Calculated properties

MS2 run on Co₄Al₃Si₄ (space group I-43m) finished: energy of formation = -0.03 eV per atom
PET-OMAD-S (machine-learned potential) run on anti-ThCr2Si2-type BiLa₂O₂, applied [001]–[100] shear of +1.12% finished: energy relative to the unstrained cell = 0.076 meV/atom, shear stress = 0.141 GPa
mBJ run on Mg₄Sr₄SiGe₃ (space group Pm) (remark: doubtful: the run may have ended in a false, metastable or unconverged electronic or spin state) finished: hole mass (harmonic mean over directions) = 0.289 m_e
HSE12 run on Ge₄Si₃C (space group Pm) finished: density of states within about 0.2 eV of the Fermi level = 0.037 states/eV per atom
DFT-r2SCAN run on Li2ClI (space group I-42d), -3% biaxial strain in the (001) plane finished: volume = 25.5 Å³ per atom
DFT-r2SCAN run on GaIn₂Y₆P₃ (space group C2/m), +0.5% (010) biaxial strain finished: lowest optical phonon at the zone centre (negative if imaginary) = 49.45 cm⁻¹
DFT-PBEsol run on Hf₃CdN₄ (space group Pm-3m) finished: bulk modulus = 259 GPa
DFT (LDA) run on GeMoTe3 (space group R-3) (remark: doubtful: a missing or small moment may come from starting with too little spin, or none) finished: net moment = 0.00 μB per atom
DFT-r2SCAN run on V₂Mg₃O₈ (space group Cmce) finished: longest distance from O to its first shell of neighbours = 1.793 Å
DFT-r2SCAN run on AlIn₅As₆ (space group P-4m2), cell parameters taken from In₅AlP₆ finished: mean distance to the nearest neighbour = 2.514 Å, mean distance from the As site to its 4 nearest neighbours = 2.527 Å
DFT-PBEsol run on SnHf₂GeO₈ (space group Cmm2) finished: bulk modulus = 213 GPa
MACE-MPA-0 (machine-learned potential) run on ZnCuZrSc (space group P4mm) finished: volume = 17.9 Å³ per atom
DFT-PBEsol run on layered perovskite Nb₂Sr₂O₇ (space group Cmc2₁) finished: volume = 13.7 Å³ per atom [experimental value: volume = 13.58 Å³/atom (diffraction)]
DFT-PBEsol run on Ni₄CoFeTa₂ (space group Cmmm) finished: volume = 11.9 Å³ per atom
DFT-r2SCAN run on Pb₂Tl₂S₃ (space group C2/m) finished: volume = 29.0 Å³ per atom
DFT (LDA) run on AlCu₂Ti (space group Fm-3m), -0.8% (001) biaxial strain (remark: without LO-TO splitting) finished: top optical phonon = 304 cm⁻¹
DFT-HSE06 run on AlCu₂Nb (space group P6₃/mmc) (remark: doubtful: it includes the strain energy of another functional's geometry) finished: energy of formation = -0.07 eV per atom
DFT-r2SCAN run on Li₃SbSe₃S (space group Cm) finished: volume = 24.4 Å³ per atom
LDA+SOC run on Zr2FeAl3 (space group R-3m) finished: net moment = 0.20 μB per atom
DFT-r2SCAN run on LaZnSi (space group P63/mmc) (remark: without LO-TO splitting) finished: top optical phonon = 325 cm⁻¹
r2SCAN+D3(BJ) run on 4H-Ge (space group P6₃/mmc), uniaxial [11-20] strain of -1.6% finished: volume = 22.3 Å³ per atom [experimental value: unstrained Ge (Fd-3m): volume = 22.63 Å³/atom (diffraction)]
rev-vdW-DF2 run on BaAsF (space group Cmcm), -1% (001) biaxial strain finished: volume = 23.8 Å³ per atom
DFT-HSE06 run on PbLiCa (space group I4/mmm) finished: energy of formation = -0.44 eV per atom
DFT-PBEsol run on Ag₂PdY₃ (space group P-3m1) (remark: without LO-TO splitting) finished: top optical phonon = 154 cm⁻¹